Simulation summary

Compound & Symmetry & experiment & Functional & Result \\
\hline
Be8Se3S5 & Cm & - & the study of doping limits (r2SCAN, against HSE06's band edges) & n-type Fermi-level limit below EC 0.96 eV; lowest Fermi level attainable by p-type doping, referenced to the VBM -0.56 eV \\
α-quartz SiO2 & - & SiO2 (P42/mnm): optical gap 8.75 eV (single crystal, 290 K, optical absorption threshold) & DFT-HSE06 & calculated smallest direct band-gap energy Eg,dir 8.08 eV \\
LiCuAlBS4 & Pc & - & DFT-HSE06 & calculated E_gap 3.65 eV \\
SiOSe3 & P31 & - & DFT-HSE06 & calculated smallest direct band-gap energy Eg,dir 2.88 eV \\